First-principles data

compound	space group	system	functional	remark	result	experiment
Hf5Zr3N8O4	Imm2, #44	-	PBEsol	doubtful: it relaxed to a cell whose proportions differ from the given one's by over 8%	mean atomic volume 17.3 Å³/atom	-
CaPb	P4/mmm	(110) surface, 12.6 Å film	LDA	doubtful: it includes the strain energy of another functional's geometry	E_surf 0.66 J m-2	-
LaYAgZn	P4mm, #99	Sr at the Y position, 1 of 8 replaced	r2SCAN	-	a-axis lattice constant 3.686 Å; unit-cell edge length c 7.471 Å; average distance from the impurity site to the 8 nearest atoms 3.221 Å; change in average atomic volume 1.333 %	-
TaRu3	-	(0001) surface slab, slab thickness of about 9 Å	HSE06	-	calculated E_gap 0.00 eV	-
Rb2TeBr4I2	I4/m, #87	-	r2SCAN	-	CBM effective mass 0.53 m_e	-
W2MnB2	P4/mbm	neutral O interstitial, 30-atom cell	r2SCAN	not the ground state	DOS within ~0.4 eV of EF 0.389 states/eV per atom; spin polarization near EF -6.55 %; net spin magnetization integrated over the cell 12.87 μB; largest local magnetic moment (spin contribution) 2.364 μB	-
La3Rh9P2	P-3m1, #164	As at the P position, 1 of 4 replaced	PBEsol	-	substitutional energy 1.37 eV	-
orthorhombic SrSnO3	Pnma, #62	Rb at the Sr position, 1 of 8 replaced	r2SCAN	doubtful	net spin magnetization integrated over the cell 0.227 μB; largest local magnetic moment (spin contribution) 0.019 μB	-
MgGeP2	P-4m2	neutral Mg vacancy, 32-atom cell	HSE06	-	calculated largest Eg near the Fermi energy 0.740 eV; calculated occupied-unoccupied gap 0.000 eV	undoped MgGeP2 (sphalerite, F-43m): band gap = 2.0 eV
Ag5Cu4	P-3m1	neutral N interstitial, 36-atom cell	PBEsol	-	DOS within ~0.4 eV of EF 0.283 states/eV per atom	-
Fe2Pd6Ag	C2/m, #12	(001) surface plane, slab thickness = 7.6 Å	r2SCAN	-	mean distance to the closest neighbouring atom 2.520 Å; slab thickness d between the centres of the outermost atoms 6.250 Å; min. internuclear distance 2.411 Å	-
SrMg2PtSi	I4mm, #107	(100) surface plane, slab thickness = 4.4 Å	SCAN+rVV10	doubtful: it includes the strain energy of another functional's geometry	E_surf 1.07 J m-2	-
ScVO4	P2/c, #13	(010) surface plane, slab thickness = 15.6 Å	PBEsol	-	E_surf 0.26 J m-2	-
Zr2Pd2Cu2GaAl	P-4m2, #115	-	HSE06	-	elastic constant C33 174.5 GPa; elastic constant C44 57.99 GPa; Poisson's ratio νH in the Hill approximation 0.383	-
palmierite-type Sr3V2O8	-	Ta at the vanadium position, 1 of 4 replaced	PBEsol	-	calculated largest Eg near the Fermi energy 3.694 eV; calculated occupied-unoccupied gap 3.694 eV	undoped Sr3V2O8 (R-3m): band gap = 3.45 eV (powder, 295 K, UV-visible diffuse reflectance)
WB	C2/c	Br substituting for B, 1 in 14	r2SCAN	-	a-axis lattice constant 3.203 Å; b lattice parameter 8.666 Å; unit-cell edge length c 3.160 Å; average distance from the impurity site to the 2 nearest atoms 2.398 Å; change in average atomic volume 6.016 %	-